As2 S2 Te1 (space group P-1, triclinic) by r2SCAN+rVV10 → formation energy from the elements -0.09 eV per atom
As1 Cu1 F7 Sr1 (space group P-1, triclinic) by r2SCAN+rVV10 → density 4.26 g/cm³, ΔE vs. competing phases 35 meV/atom, atomisation energy per atom 4.27 eV per atom
Ba3Sr4La3Gd3NiTe12 (space group P1) by r²SCAN → modulus of elasticity in shear 22 GPa, elastic modulus 54 GPa
double perovskite Nd2MgTiO6 by r²SCAN → K_0 167 GPa
Fe1 O6 Sb2 Sc1 (space group P-1, triclinic) by r2SCAN+U+rVV10 → V/N 14.1 Å3/atom
N2 Ti1 Y2 (space group I4/mmm, tetragonal) by r²SCAN → formation energy from the elements -1.54 eV per atom
Fe1 Ir2 Ti1 (space group Fm-3m, cubic) by r²SCAN → V/N 14.1 Å3/atom
zavaritskite (BiOF) (space group P4/nmm) by r²SCAN → V/N 15.2 Å3/atom; vs lab value: volume = 14.66 Å³/atom (diffraction)
Gd2 La6 O11 (space group P63mc, hexagonal) by HSE → calculated E_g 1.20 eV
Hg2 Li4 O3 (space group P4/mmm, tetragonal) by r²SCAN → calculated E_g 0.96 eV
Al1 H6 Na1 Ru1 (space group F-43m, cubic) by r²SCAN → magnetization M 0.00 μ_B/atom
Sn(OH)Br (space group P212121) by r2SCAN+rVV10 → V/N 18.6 Å3/atom
OsTe2Cl12 (space group P-1) by r2SCAN+rVV10 (remark: the magnetic order is undecided) → magnetization M 0.00 μ_B/atom
Al1 Cu5 Fe1 O13 Rh5 (space group P3m1, trigonal) by r2SCAN+U → net magnetisation per magnetic atom with non-collinear spins allowed 0.00 Bohr magnetons
MgFe2Ni3Sb3 (space group Imm2) by r²SCAN → density 7.29 g/cm³, ΔE vs. competing phases 59 meV/atom, atomisation energy per atom 3.83 eV per atom, electronic density of states at the Fermi level N(E_F) 0.47 per eV per atom
Fe2 O1 Se2 (space group Imm2, orthorhombic) by r²SCAN → magnetization M 0.00 μ_B/atom
Fe1 Ir1 O3 (space group P63/mmc, hexagonal) by r²SCAN → magnetisation μ₀M with spins free to rotate 0.00 T, net magnetisation per magnetic atom with non-collinear spins allowed 0.00 Bohr magnetons
Ag2 Cu1 O4 Sb1 (space group P1, triclinic) by r2SCAN+rVV10 (remark: the magnetic order is undecided) → site magnetic moment (max.) 0.72 Bohr magnetons, magnetization 0.06 T, absolute spin polarisation at the Fermi level 74 %, energy change from FM to the most stable non-FM ordering -2 meV per magnetic atom
Mg1 Se1 (space group Pm-3n, cubic) by DD-RSH-CAM with spin-orbit coupling → calculated E_g 4.61 eV; vs lab value: Mg1 Se1 (zinc blende, F-43m): band gap = 4.05 eV (300 K)
Ca2 Ge5 La3 (space group C2221, orthorhombic) by GGA-PBEsol → calculated E_g 0.00 eV
S4 Si1 Te1 (space group P21/c, monoclinic) by r2SCAN+rVV10 → V/N 24.4 Å3/atom
N1 Zr3 (space group P-31m, trigonal), (2-1-12) surface by r²SCAN → surface formation energy 1.96 J/m²
W2MoSi3 (space group P4/nmm) by r²SCAN → K_0 249 GPa
Ga1 O4 Sc3 (space group P4/mmm, tetragonal) by r²SCAN → formation energy from the elements -2.93 eV per atom